First-principles data

AlAgSe$_{2}$ (P$\bar{4}$m2), neutral V$_\text{Se}$ center, 32 atoms per supercell by DD-RSH-CAM => calculated largest spacing between adjacent energy levels near the Fermi level 1.947 eV, calculated energy of the lowest unoccupied state relative to the highest occupied state 1.947 eV [measured: undoped AlAgSe2 (chalcopyrite, I-42d): band gap 2.55 eV]
8H-SiC (P63mc), Cd substituting for Si (site 3 of 4), 3.12% Cd by HSE06 => calculated largest spacing between adjacent energy levels near the Fermi level 0.946 eV, calculated energy of the lowest unoccupied state relative to the highest occupied state 0.000 eV [measured: undoped SiC (8H, P63mc): band gap 2.86 eV (indirect, exciton gap)]
Al$_{2}$InSc$_{3}$N$_{6}$ (Pm), Ga$_\text{Al}$ center (site 2 of 2), substitution level 1/8 by GW (G₀W₀@r2SCAN) => calculated largest spacing between adjacent energy levels near the Fermi level 2.516 eV, calculated energy of the lowest unoccupied state relative to the highest occupied state 2.516 eV
SrBi2O4 (C2/m), K substituting for Sr, 1 in 4 by HSE06+D3(BJ) => calculated largest spacing between adjacent energy levels near the Fermi level 2.103 eV, calculated energy of the lowest unoccupied state relative to the highest occupied state 1.341 eV, net spin magnetisation per cell 1 μB, maximum spin magnetic moment on a single atom 0.352 μB
Y$_{4}$Ba$_{3}$O$_{9}$ (R3), Ta$_\text{Y}$ center (site 4 of 4), doped with 25% tantalum by PBEsol0 => calculated largest spacing between adjacent energy levels near the Fermi level 4.132 eV [measured: undoped Y4Ba3O9 (R3): band gap 5.59 eV (powder, diffuse reflectance)]
SnSrO$_{3}$ (Imma), Ca$_\text{Sr}$ center, substitution level 1/6 by HSE06 => calculated largest spacing between adjacent energy levels near the Fermi level 3.529 eV, calculated energy of the lowest unoccupied state relative to the highest occupied state 3.529 eV [measured: undoped SnSrO3 (perovskite, Pnma): optical gap 4.06 eV]
Al$_{2}$SrP$_{2}$ (P6$_{3}$/mmc), Si$_\text{Al}$ center, substitution level 1/12 by r2SCAN50 (remark: doubtful) => calculated largest spacing between adjacent energy levels near the Fermi level 0.611 eV, net spin magnetisation per cell 0.500 μB, maximum spin magnetic moment on a single atom 0.024 μB
ZrPbTl$_{2}$S$_{4}$ (C2/c), neutral Li$_\text{i}$ center, 32 atoms per supercell by MS1 => calculated largest spacing between adjacent energy levels near the Fermi level 1.154 eV, calculated energy of the lowest unoccupied state relative to the highest occupied state 0.000 eV